Sr3Al2N4 in Pnna, orthorhombic by r2SCAN meta-GGA => shear modulus of elasticity 49 GPa, E 126 GPa
Hf4GaSn2N2 in P-6m2, hexagonal by r2SCAN meta-GGA => bulk modulus 135 GPa
YZnAsO in R-3m, rhombohedral, start: r²SCAN by G₀W₀@r2SCAN => minimum direct band gap Eg (G0W0 on r2SCAN) 1.75 eV, ΔEg (direct minus fundamental, G0W0 from r²SCAN) 0.07 eV; vs experimental value: YZnAsO (P4/nmm): band gap = 1.9 eV (optical)
KTi17Ta3C14O10 in P-3m1 by r2SCAN meta-GGA => area-weighted mean surface energy from the Wulff construction 0.52 J/m², Wulff area ratio A_{hkl}/A_total for the dominant form 72 %, flatness of the equilibrium crystal shape 5.81, elongation of the crystal's equilibrium form 1, sphericity Ψ of the equilibrium particle shape 0.56, 5 nm particle formation energy -1.660 eV/atom
MnCo6Al5 in Cmmm, orthorhombic by r2SCAN meta-GGA => largest atom-resolved magnetic moment 3.20 μB, saturation magnetisation μ_0M_s 0.00 T, magnitude of the spin polarisation P at the Fermi energy 0.00 %, energy of the lowest non-ferromagnetic order relative to the ferromagnetic state -10 meV per magnetic atom
MgAl6GeP8 in Pmn2_1, orthorhombic by r2SCAN meta-GGA => crystallographic density Dx 2.51 g/cc, energy relative to the most stable decomposition products 15 meV/atom, E_coh 4.03 eV/atom
Cs2In2Sb2As in P2_1/c, monoclinic by DFT (PBEsol) => shear modulus of elasticity 12 GPa, E 30 GPa
Mn3Fe3Ga2 in Pmmm, orthorhombic by r2SCAN meta-GGA => net magnetization 0.00 μ_B/atom
Bi23MoSe30S6 in Cm, monoclinic by r2SCAN+rVV10 => ΔEf -0.35 eV/atom
NaZrPd6 in P4/mmm by r2SCAN meta-GGA => shear modulus of elasticity 49 GPa, E 131 GPa
Lu2ZrN3 in P6_3/mmc, hexagonal, (10-14) surface plane by r2SCAN meta-GGA => E_surf 2.07 J/m²
Ni11Fe2O14 in P-1, triclinic by HSE06 hybrid DFT => computed smallest direct gap 3.58 eV, crystallographic density Dx 6.40 g/cc, energy relative to the most stable decomposition products 36 meV/atom
Y2Ni2O7 in Fd-3m, cubic, (110) surface plane, no spin by r2SCAN meta-GGA => E_surf 2.03 J/m²
LiZrTiTaC2S2 in R3m, no spin by r2SCAN meta-GGA => crystallographic density Dx 6.34 g/cc, E_coh 6.41 eV/atom, density of states at the Fermi energy 0.18 per eV per atom
Ca10CoCr9O38(O2) in C2, monoclinic by r2SCAN+U => crystallographic density Dx 3.17 g/cc, energy relative to the most stable decomposition products 45 meV/atom
TaRhGe in F-43m, cubic by r2SCAN meta-GGA => net magnetization 0.00 μ_B/atom
AgMg2AlTe4 in I-42m, tetragonal by the study of doping limits (r2SCAN+rVV10, against HSE06's band edges) => n-type doping limit below the conduction band minimum 1.08 eV, p-type pinning energy relative to the VBM 0.62 eV
tetragonal Lu2Ge2O7, (100) surface plane by r2SCAN meta-GGA => E_surf 1.55 J/m²
BiCuCl4 in I4_1/a, tetragonal, (101) surface plane, slab: large by the study of adsorption in HSE06+D4 (starting from r2SCAN's structures) => energy of adsorption of CO from the D4-corrected HSE06 hybrid functional -0.71 eV
BaCa4Pt2In in I4/mcm, tetragonal by r2SCAN meta-GGA => ΔEf -0.71 eV/atom
Sr3LaSc8O16 in Pm, monoclinic by r2SCAN meta-GGA => shear modulus of elasticity 90 GPa, E 226 GPa
NaCd2GaTe4 in I-42m, tetragonal by r2SCAN+rVV10 => ΔEf -0.58 eV/atom
Sr3CuZn2Si3 in Cmcm, orthorhombic, (011) surface plane by DFT-LDA => E_surf 0.99 J/m²
MnAlSi in C2/c, monoclinic by r2SCAN meta-GGA => ΔEf -0.20 eV/atom
Cs2Li6Sb2Te in R-3m, rhombohedral by r2SCAN+rVV10 => ΔEf -0.77 eV/atom
RbSr6N12 in I4/mmm by r2SCAN+rVV10 => largest atom-resolved magnetic moment 0.26 μB, saturation magnetisation μ_0M_s 0.00 T, magnitude of the spin polarisation P at the Fermi energy 0.00 %
Lu15ScTi7GeO40 in P1, triclinic by r2SCANh => crystallographic density Dx 6.98 g/cc, energy relative to the most stable decomposition products 82 meV/atom
Tl4Zr2Si3O12 in R-3c, rhombohedral by r2SCAN meta-GGA => bulk modulus 115 GPa
GaZrF7 in Cmme, orthorhombic by r2SCAN meta-GGA => ΔEf -3.51 eV/atom
NaSr3Be3(BO3)3F4 in R3m, rhombohedral by r2SCAN meta-GGA => average volume per atom 11.6 Å3/atom; vs experimental value: volume = 11.38 Å³/atom (93 K, diffraction)
Ca2Y2O5 in R-3m, rhombohedral by r2SCAN+rVV10 => ΔEf -3.58 eV/atom
ZrRhIr2Au2 in C2/m, monoclinic by r2SCAN meta-GGA => computed energy band gap 0.00 eV